First-principles data

r²SCAN run on Mo2C (space group Pnma) finished: atomic volume = 12.4 Å3/atom
r²SCAN run on Al3Ni4La2Si (space group P-4m2, No. 115) finished: atomic volume = 17.2 Å3/atom
r²SCAN+D4 run on C8H2F4S4 (space group C2/m, No. 12), external pressure of 4.5 GPa finished: atomic volume = 13.3 Å3/atom
GGA-PBEsol run on Sn4GeSi3 (space group P3m1) finished: atomic volume = 27.0 Å3/atom
PET-OMat-S (machine-learned potential) run on Cu7Al3 (space group Cm, No. 8) finished: atomic volume = 12.8 Å3/atom
r²SCAN run on In5Au3Ni3Pd (space group P3m1, No. 156) finished: atomic volume = 19.1 Å3/atom
HSE run on Nb7W (space group I4/mmm) finished: atomic volume = 17.5 Å3/atom
GGA-PBEsol run on Nb5Mo (space group P4/mmm) finished: atomic volume = 17.1 Å3/atom
WC run on Ni6Pt2LaCaB2 (space group P6/mmm, No. 191), +2% (0001) biaxial strain finished: atomic volume = 13.7 Å3/atom
GGA-PBEsol run on V4W (space group I4/m, No. 87) finished: atomic volume = 13.6 Å3/atom
GGA-PBEsol run on Ti6O (space group P-31m), -2.4% biaxial strain in the (11-20) plane finished: atomic volume = 14.4 Å3/atom [experimental value: unstrained Ti6O (P-31m): volume 15.43 Å³/atom (diffraction)]
GGA-PBEsol run on NbTa3Rb4O12 (space group Im-3m, No. 229) finished: atomic volume = 13.0 Å3/atom
SevenNet-l3i5 (machine-learned potential) run on HfCdF6 (space group P-3, No. 147) finished: atomic volume = 17.9 Å3/atom
PET-OMat-S (machine-learned potential) run on Pt5O8 (space group F-43m, No. 216) finished: atomic volume = 14.0 Å3/atom
r²SCAN+rVV10 run on Sb2STe2 (space group R-3m, No. 166) finished: atomic volume = 29.9 Å3/atom
r²SCAN run on BiRbCl6 (space group R-3m, No. 166) finished: atomic volume = 34.1 Å3/atom